DFT results

Formula	Symmetry	Case	observed	Functional	Remark	Result
trigonal Cd3S2Se	P3m1, No. 156	neutral Se vacancy defect, supercell size: 24 atoms	-	GLLB-SC	-	theoretical largest energy gap near the Fermi level 1.684 eV; theoretical HOMO-LUMO gap 1.684 eV
wurtzite CdS	P63mc, No. 186	(0001) biaxial strain, ε∥ = -1.6%	unstrained CdS (hexagonal, P63mc): band gap 2.42 eV	PBE	-	theoretical largest energy gap near the Fermi level 1.049 eV; theoretical HOMO-LUMO gap 1.049 eV
trigonal InGa4AlN6 (indium gallium aluminum nitride)	P3m1, No. 156	neutral N vacancy defect (site 5 of 6), supercell size: 36 atoms	-	PBE	-	theoretical largest energy gap near the Fermi level 0.776 eV; theoretical HOMO-LUMO gap 0.000 eV
monoclinic Hg3S2Te	C2, No. 5	Se-for-S substitution, 1 of 8 replaced	-	revPBE+D3	-	theoretical largest energy gap near the Fermi level 0.315 eV; theoretical HOMO-LUMO gap 0.315 eV
monoclinic Mg2Cd2ZnTe5 (magnesium cadmium zinc telluride)	Cm, No. 8	neutral Te vacancy defect (next to 1 Cd, 2 Mg and 1 Zn), supercell size: 30 atoms	-	HSE03	-	theoretical largest energy gap near the Fermi level 2.201 eV; theoretical HOMO-LUMO gap 2.201 eV
GaAlN2	P3m1	neutral Al vacancy, 36-atom cell	-	HSE06@PBE	-	theoretical largest energy gap near the Fermi level 1.949 eV; theoretical HOMO-LUMO gap 0.584 eV; net μ_spin per cell 3 μ_B; largest local spin magnetic moment μ_spin 0.236 μ_B
orthorhombic Ba2ScTaO6 (barium scandium tantalum oxide)	Amm2, No. 38	Cl-for-O substitution (next to 2 Ta), 1 of 18 replaced	undoped Ba2ScTaO6 (Fm-3m): band gap 4.66 eV (powder, diffuse reflectance)	PBE	-	theoretical largest energy gap near the Fermi level 1.641 eV; theoretical HOMO-LUMO gap 0.000 eV
wurtzite BAs	P63mc, No. 186	-	BAs (zincblende, F-43m): band gap 1.82 eV	GFN1-xTB (tight binding)	-	theoretical largest energy gap near the Fermi level 2.000 eV; theoretical HOMO-LUMO gap 2.000 eV
Ge5SiN8	R-3m	-	-	HSE06@PBE	-	theoretical largest energy gap near the Fermi level 3.253 eV; theoretical HOMO-LUMO gap 3.253 eV
monoclinic InGa2Al3N6 (indium gallium aluminum nitride)	Cm, No. 8	neutral Ga-on-Al antisite (site 1 of 3), supercell size: 36 atoms	-	PBE0@PBE	-	theoretical largest energy gap near the Fermi level 3.779 eV; theoretical HOMO-LUMO gap 3.779 eV
monoclinic ordered Ge0.625Si0.375	Cm, No. 8	-	-	optB88-vdW	-	theoretical largest energy gap near the Fermi level 0.256 eV; theoretical HOMO-LUMO gap 0.256 eV
Ge3SiO8	C2/m	neutral H interstitial, 36-atom cell	-	r²SCAN	-	theoretical largest energy gap near the Fermi level 3.099 eV; theoretical HOMO-LUMO gap 0.000 eV
rhombohedral In2GaAlP4 (indium gallium aluminum phosphide)	R3m, No. 160	-	Al0.25Ga0.25In0.5P (alloy, F-43m): band gap 2.25 eV (disordered alloy, at direct-indirect crossover composition)	mBJ	-	theoretical largest energy gap near the Fermi level 1.756 eV; theoretical HOMO-LUMO gap 1.756 eV
rhombohedral CuAlTi2O6 (copper aluminum titanium oxide)	R3, No. 146	-	-	B3LYP	-	theoretical largest energy gap near the Fermi level 2.528 eV; theoretical HOMO-LUMO gap 2.528 eV
ZrS2 (zirconium sulfide)	-	2D sheet, at an in-plane biaxial strain of +1%	-	HSE06	-	theoretical largest energy gap near the Fermi level 2.144 eV; theoretical HOMO-LUMO gap 2.144 eV
orthorhombic CdZnSnO4 (cadmium zinc tin oxide)	Pmc21, No. 26	-	-	PBEsol	-	theoretical largest energy gap near the Fermi level 0.483 eV; theoretical HOMO-LUMO gap 0.483 eV
rhombohedral InGaZnO4 (indium gallium zinc oxide)	R3m, No. 160	neutral In-on-Zn antisite, supercell size: 28 atoms	undoped InGaZnO4 (R-3m): band gap 3.27 eV (powder, optical gap)	mBJ	-	theoretical largest energy gap near the Fermi level 2.788 eV; theoretical HOMO-LUMO gap 0.000 eV
zinc-blende ZrC	F-43m, No. 216	-	-	r²SCAN	-	theoretical largest energy gap near the Fermi level 0.727 eV; theoretical HOMO-LUMO gap 0.727 eV
In2SeS	P-6m2	-	-	PBEsol+D3(BJ)	-	theoretical largest energy gap near the Fermi level 0.310 eV; theoretical HOMO-LUMO gap 0.310 eV
zinc-blende InSb	F-43m	As substituting for Sb, 1 in 16	undoped InSb (sphalerite, F-43m): band gap 0.17 eV (300 K, direct)	B3LYP	doubtful: the run may have ended in a false, metastable or unconverged electronic or spin state	theoretical largest energy gap near the Fermi level 0.375 eV; theoretical HOMO-LUMO gap 0.375 eV
monoclinic Sn4Pb2S3Se3	Pm, No. 6	neutral Pb vacancy defect (next to 5 S and 1 Se), supercell size: 24 atoms	-	r²SCANh	-	theoretical largest energy gap near the Fermi level 0.685 eV; theoretical HOMO-LUMO gap 0.685 eV
hexagonal LaAgO2 (lanthanum silver oxide)	P63/mmc, No. 194	neutral La-on-Ag antisite, supercell size: 32 atoms	-	PBE	-	theoretical largest energy gap near the Fermi level 2.106 eV; theoretical HOMO-LUMO gap 0.155 eV
6H-SiC	P63mc, No. 186	neutral Si-on-C antisite (site 2 of 3), supercell size: 48 atoms	undoped SiC (6H, P63mc): band gap 3.03 eV	HSE06@PBE	-	theoretical largest energy gap near the Fermi level 1.128 eV; theoretical HOMO-LUMO gap 1.128 eV
willemite-II Si3N4	I-43d, No. 220	neutral Si-on-N antisite, supercell size: 28 atoms	undoped Si3N4 (amorphous): band gap 5.0 eV (approximate value)	PBE0@PBE	-	theoretical largest energy gap near the Fermi level 2.030 eV; theoretical HOMO-LUMO gap 1.920 eV; net μ_spin per cell 1 μ_B; largest local spin magnetic moment μ_spin 0.233 μ_B
ilmenite TiCdO3	R-3, No. 148	N-for-O substitution, doped with 16.7% nitrogen	TiCdO3 (R-3): band gap 4.03 eV (film, 174.85 nm, UV-Vis transmission)	PBEsol	-	theoretical largest energy gap near the Fermi level 2.047 eV; theoretical HOMO-LUMO gap 0.235 eV
zinc-blende Si0.5Ge0.5	-	neutral Ge self-interstitial, supercell size: 54 atoms	Si0.5Ge0.5 (alloy, amorphous): optical gap 1.43 eV (film, hydrogenated a-Si,Ge:H, about 50 at.% Ge, magnetron sputtered, Tauc plot)	mBJ	-	theoretical largest energy gap near the Fermi level 0.584 eV; theoretical HOMO-LUMO gap 0.584 eV
monoclinic TeSe	C2, No. 5	-	Se0.5Te0.5 (alloy, P3121): optical gap 0.75 eV (approximate, nominal composition, optical absorption)	r²SCAN	-	theoretical largest energy gap near the Fermi level 0.274 eV; theoretical HOMO-LUMO gap 0.274 eV
rhombohedral ordered Ga0.5Al1.5O3	R3, No. 146	-	Ga0.5Al1.5O3 (alloy, R-3c): band gap 7.88 eV (film, XPS energy-loss onset)	PBE0@PBE	-	theoretical largest energy gap near the Fermi level 7.409 eV; theoretical HOMO-LUMO gap 7.409 eV
monoclinic InGaAl4N6 (indium gallium aluminum nitride)	Cm, No. 8	neutral Al vacancy defect (site 2 of 4), supercell size: 36 atoms	-	PBEsol	-	theoretical largest energy gap near the Fermi level 1.761 eV; theoretical HOMO-LUMO gap 0.000 eV
GaN (gallium nitride)	-	neutral Ga vacancy defect, supercell size: 36 atoms	undoped GaN (P63mc): band gap 3.4 eV (bulk)	HSE06@PBE	-	theoretical largest energy gap near the Fermi level 1.048 eV; theoretical HOMO-LUMO gap 0.429 eV; net μ_spin per cell 3 μ_B; largest local spin magnetic moment μ_spin 0.237 μ_B
tetragonal ordered Sn0.5Si0.5O2	P-421m, No. 113	-	-	HSE06@PBE	-	theoretical largest energy gap near the Fermi level 3.926 eV; theoretical HOMO-LUMO gap 3.926 eV
CrO3	Ama2	-	optical gap 2.0 eV (crystalline)	HSE06	-	theoretical largest energy gap near the Fermi level 3.281 eV; theoretical HOMO-LUMO gap 3.281 eV